Simulation summary

Within MACE-MPA-0 (machine-learned potential), monoclinic VWCN in Pm (remark: without LO-TO splitting) is found to have a top optical phonon of 566 cm⁻¹.
tetragonal CaRhGeSi2 in I4mm was studied in AM05, where its density of states within about 0.2 eV of the Fermi level equals 0.377 states/eV per atom.
Within PBEsol, rhombohedral strontium rhodium fluoride SrRhF6 in R-3 is found to have a volume of 17 Å³ per atom.
tetragonal magnesium cadmium sulfide MgCdS2 in P-4m2 was studied in BLYP, where its theoretical smallest direct gap equals 1.907 eV.
orthorhombic InAl2P2N in Imm2 was studied in PET-OMAD-S (machine-learned potential), where its volume equals 18 Å³ per atom.
Within HSE06, monoclinic GeSi3C6 in Cm is found to have a density of states within about 0.2 eV of the Fermi level of 0.107 states/eV per atom.
cubic scandium hafnium oxide Sc2Hf2O7 in Fd-3m was studied in r2SCAN (remark: doubtful: two programs disagree under PBEsol), where its theoretical band gap equals 2.7 eV.
monoclinic PtSiS3 in C2/m was studied in rev-vdW-DF2, where its theoretical band gap equals 1.5 eV.
TiNi3 in Fmmm was studied in HSE06, where its theoretical band gap equals 0.0 eV.
Sb2SO6 in C2/c (-2.25% biaxial strain in the (010) plane, other dimensions held) was studied in r2SCAN (remark: without LO-TO splitting), where its top optical phonon equals 1171 cm⁻¹.
tetragonal lanthanum lutetium indium nitride La5LuIn2N2 in I4/mmm was studied in HSE06, where its density of states within about 0.2 eV of the Fermi level equals 0.386 states/eV per atom, its shear modulus (Hill average) equals 49.71 GPa, its Young's modulus (Hill average) equals 122.0 GPa, its elastic constant C11 equals 130.3 GPa, its elastic constant C12 equals 46.23 GPa and its elastic constant C13 equals 44.41 GPa.
tetragonal Sc2ZnAl intermetallic in P4/mmm was studied in PBEsol, where its elastic constant C13 equals 71.15 GPa, its elastic constant C33 equals 108.2 GPa, its elastic constant C44 equals 86.93 GPa, its Poisson's ratio (Hill average) equals 0.255, its longitudinal speed of sound in a polycrystal equals 5.994 km/s and its transverse speed of sound in a polycrystal equals 3.438 km/s.
Within HSEsol+SOC, tetragonal Ta2NbRu intermetallic in P4/mmm (-2.25% biaxial strain in the (100) plane) is found to have a theoretical band gap of 0.0 eV.
monoclinic francium gold copper selenide FrAu2CuSe2 in C2/m (+1% uniaxial strain along [010]) was studied in DSH, where its theoretical band gap equals 3.0 eV.
K2BaMo2O8 in R-3m was studied in MACE-MPA-0+D3(BJ) (machine-learned potential), where its volume equals 18 Å³ per atom.
TiNiGa in P-62m was studied in HSE06, where its energy of formation equals -0.6 eV per atom.
monoclinic calcium indium oxide CaIn2O4 in P21/m was studied in PBEsol, where its hole mass (harmonic mean over directions) equals 1.815 m_e, its shear modulus (Hill average) equals 38.73 GPa, its Young's modulus (Hill average) equals 103.0 GPa, its highest zone-centre vibration of the computed cell equals 571.4 cm⁻¹, its Poisson's ratio (Hill average) equals 0.330 and its longitudinal speed of sound in a polycrystal equals 5.211 km/s.
Within r2SCAN, orthorhombic SnSi2Ge3 in Imm2 is found to have a hole mass (harmonic mean over directions) of 0.114 m_e.
tetragonal silver zinc aluminum telluride AgZn2AlTe4 in I-42m was studied in PET-OMat-S (machine-learned potential), where its bulk modulus equals 42 GPa.
Within r2SCAN+D4, tetragonal Sr4S3Se in P4/mmm (at 0.5 GPa) is found to have a lowest optical phonon at the zone centre (negative if imaginary) of 57.59 cm⁻¹, a mean electronic relative permittivity of 4.412, a long-wavelength refractive index (mean over directions) of 2.100 and a birefringence (extraordinary less ordinary index) of -0.002.
tetragonal Na2CdCl2Br2 in I4/mmm was studied in r2SCAN, where its hole mass (harmonic mean over directions) equals 1.580 m_e.
Within PBEsol, SnSe2O6 in P21/c (+2.4% biaxial strain in the (100) plane) is found to have a volume of 16 Å³ per atom.
Within PBEsol, hexagonal Y3Ir2CuAl3 intermetallic in P-62m is found to have an energy of formation of -0.7 eV per atom.
Within TM, orthorhombic ZrNb3C2N2 in Pmmm is found to have a density of states within about 0.2 eV of the Fermi level of 0.386 states/eV per atom.
orthorhombic ZnSbI in Cmcm was studied in LDA, where its volume equals 32 Å³ per atom.
rhombohedral BaRhZn2 intermetallic in R-3m was studied in PBEsol, where its bulk modulus equals 61 GPa.
rhombohedral magnesium nitride Mg3N2 in R-3c (-0.5% uniaxial strain along [0001]) was studied in mBJ, where its theoretical smallest direct gap equals 2.525 eV. Experiment gives unstrained Mg3N2 (Ia-3) a band gap of 2.8 eV.
tetragonal Cd4ZnGa intermetallic in P4/mmm was studied in LDA, where its density of states within about 0.2 eV of the Fermi level equals 0.322 states/eV per atom.
tetragonal zinc tin telluride Zn2SnTe4 in I-4 was studied in SevenNet-l3i5+D3(BJ) (machine-learned potential), where its elastic constant C44 equals 23.40 GPa, its Poisson's ratio (Hill average) equals 0.315, its longitudinal speed of sound in a polycrystal equals 3.190 km/s, its transverse speed of sound in a polycrystal equals 1.659 km/s and its elastic Debye temperature equals 176.2 K.
orthorhombic scandium niobium oxide ScNbO4 in Cmc21 (+2.4% biaxial strain in the (001) plane) was studied in HSEsol (remark: without LO-TO splitting), where its top optical phonon equals 979 cm⁻¹.
monoclinic rubidium silver indium fluoride RbAgInF6 in C2 was studied in PBEsol, where its bulk modulus equals 25 GPa.
Within r2SCAN, hexagonal Zr3Ti3Ge2Si in P-62m is found to have a resistivity at 300 K of 47 μΩ cm.